* LaPt₂Si₂ (I4/mmm, no. 139): MACE-MPA-0 (machine-learned potential) formation energy -1.0 eV/atom
* H₆KLaZn (P3m1, no. 156), strained +3% in shear between [0001] and [11̄00]: PBE0@PBE calculated band gap 3.5 eV
* La2PN (P4/mmm): PET-OMat-S (machine-learned potential) formation energy -1.2 eV/atom
* AlLaO₆PbTi (P4₂/mmc, no. 131), (001) in-plane biaxial strain of -2%: DFT (r2SCAN) lattice constant a 5.336 Å, lattice constant c 7.925 Å, density 7.609 g/cm³, mean distance to the nearest neighbour 2.052 Å, shortest distance from Ti to its first shell of neighbours 1.912 Å, longest distance from Ti to its first shell of neighbours 1.981 Å
* WTe₂ (tungsten ditelluride), 2D form: HSEsol ionization energy 5.1 eV
* NbW3Se8 (Imm2): GFN1-xTB (tight binding) density of states within about 0.4 eV of the Fermi level 0.304 states/eV per atom
* Pd3Au5 (P4mm): PET-OMat-S (machine-learned potential) formation energy -0.1 eV/atom
* B₂NP (R3m, no. 160), Pm configuration, 50% heteroatomic pairs: DFT (r2SCAN) (remark: doubtful: it includes the strain energy of another functional's geometry) energy relative to the R3m order 0.008 meV/atom
* CaMoO₆Sn (P312, no. 149): DFT-PBEsol (remark: doubtful) hole mass (harmonic mean over directions) 4.164 m_e
* Chevrel phase LuMo₆S₈, (0001) in-plane biaxial strain of +2.4%: DFT (LDA) (remark: doubtful) density of states within about 0.4 eV of the Fermi level 0.281 states/eV per atom
* 3C-aluminum nitride: DFT-PBEsol volume 10 Å³/atom; vs lab value: AlN (P63mc): volume 10.43 Å³/atom (diffraction)
* AgCo (P3m1, no. 156): vdW-DF-cx net magnetic moment 0.8 μB/atom
* C₂HfN₂Zr₃ (Cm, no. 8), (100) in-plane biaxial strain of -1.5%: DFT-PBE volume 12 Å³/atom
* ReS₃SeTi (P3m1, no. 156), (0001) in-plane biaxial strain of -3%: DFT (LDA) largest spin moment on one atom 0.001 μB
* CaGa₂GeO₆ (R3̄, no. 148), at a pressure of 3 GPa: DFT (r2SCAN) mean electron effective mass 0.37 m_e
* TiHf2NbC4 (C2/m), +1.6% biaxial strain in the (100) plane, other dimensions held: PET-OMat-S (machine-learned potential) energy relative to the unstrained cell 10.65 meV/atom, mean in-plane stress, positive in tension 8.820 GPa
* Rb2MnF6 (Fm-3m): DFT (LDA) calculated band gap 2.2 eV
* Cl₃K₂Na (P3̄m1, no. 164): DFT-PBE volume 29 Å³/atom
* B₅CIn₃ (Amm2, no. 38): RPBE formation energy 0.5 eV/atom
* FePd (iron palladium) (R3̄m, no. 166): MEAM (force field) (remark: without LO-TO splitting) highest zone-center phonon frequency 172 cm-1
* AlP₂Sb (Cm, no. 8): PET-MAD-S 1.6 (machine-learned potential) lowest optical phonon at the zone centre (negative if imaginary) 61.62 cm⁻¹
* GaIn₂N₃ (I4̄m2, no. 119): PET-MAD-S 1.6 (machine-learned potential) shear modulus (Hill average) 69.16 GPa, Young's modulus (Hill average) 180.2 GPa, elastic constant C11 267.9 GPa, elastic constant C12 59.08 GPa, elastic constant C13 126.4 GPa, elastic constant C33 210.2 GPa
* BaHf₂O₆Sr (P4/mmm, no. 123), strained +3% in shear between [110] and [001]: SevenNet-l3i5 (machine-learned potential) energy relative to the unstrained cell 3.358 meV/atom, shear stress 2.473 GPa
* Ga2InN3 (P-3m1): PET-MAD-S 1.6 (machine-learned potential) volume 10 Å³/atom